Calculated properties

r2SCAN run on Ti₃MnPd₄ (space group P4/mmm), -1.6% (001) biaxial strain finished: volume = 15 Å³ per atom
PBEsol run on BaSrMg₂In₆ (space group C222) finished: density of states within about 0.2 eV of the Fermi level = 0.292 states/eV per atom
r2SCAN run on Sc₄RuCo (space group I422), at p = 4 GPa finished: change in volume = -3.816 %
r2SCAN run on Nb6MoCo5 (space group Immm) finished: density of states within about 0.4 eV of the Fermi level = 0.545 states/eV per atom, spin polarisation near the Fermi level = 38.97 %, largest spin moment on one atom = 1.705 μB
r2SCAN run on YIn₂Hf₃C₅N (space group P1) finished: density = 9.448 g/cm³, mean distance to the nearest neighbour = 2.263 Å, lattice constant a = 5.776 Å, lattice constant b = 5.848 Å, lattice constant c = 5.940 Å, mean distance from the In site to its 6 nearest neighbours = 2.506 Å
r2SCAN run on Zr₃AlSe (space group Cmcm) finished: density of states within about 0.2 eV of the Fermi level = 0.596 states/eV per atom, shear modulus (Hill average) = 55.66 GPa, Young's modulus (Hill average) = 142.9 GPa, Poisson's ratio (Hill average) = 0.284, longitudinal speed of sound in a polycrystal = 5.611 km/s, transverse speed of sound in a polycrystal = 3.082 km/s
PBEsol run on ZnS (space group P6₃mc), -1.2% [112̄0] uniaxial strain finished: volume = 19 Å³ per atom; vs measured: unstrained ZnS (8-layer polytype, P63mc): volume 19.71 Å³/atom (diffraction)
EAM (force field) run on TaMo₃ (space group Immm), -1% [001] uniaxial strain finished: volume = 16 Å³ per atom
MACE-MPA-0 (machine-learned potential) run on HfNbCS (space group P3̄m1) finished: shear modulus (Hill average) = 108.1 GPa, Young's modulus (Hill average) = 271.8 GPa, highest zone-centre vibration of the computed cell = 477.8 cm⁻¹, energy relative to the P-6m2 order = -17.86 meV/atom, Poisson's ratio (Hill average) = 0.257, longitudinal speed of sound in a polycrystal = 6.011 km/s
PBEsol+DMFT run on Mn₃Fe₂Ni₂ (space group Imm2), at p = 20 GPa finished: largest lasting moment of a d shell in the paramagnet = 0.788 μB, largest instantaneous moment of a d shell = 2.109 μB, mass enhancement of the quasiparticles = 1.754
r2SCAN run on Ti₂NbRu₃ (space group Amm2), same cell size and shape as Ti₂NbCo₃ finished: density of states within about 0.2 eV of the Fermi level = 1.090 states/eV per atom
LDA run on CrRePt6 (space group P4/mmm) finished: magnetic moment = 0.5 μB per atom
HSE06 run on 211 MAX phase Zr₂AlC finished: volume = 17 Å³ per atom
evGW0@r2SCAN run on HgSb₂SeSCl₂ (space group Cm), (100) plane strained biaxially by +2%, remaining dimensions unchanged finished: calculated band gap = 2.4 eV
PBEsol+DMFT run on NiPtPd4Au2 (space group I4/mmm) finished: calculated band gap = 0.0 eV
PET-MAD-S 1.6 (machine-learned potential) run on LiCa₂AgCl₆ (space group R3), +2% (0001) biaxial strain finished: energy relative to the unstrained cell = 2.707 meV/atom, mean in-plane stress, positive in tension = 0.861 GPa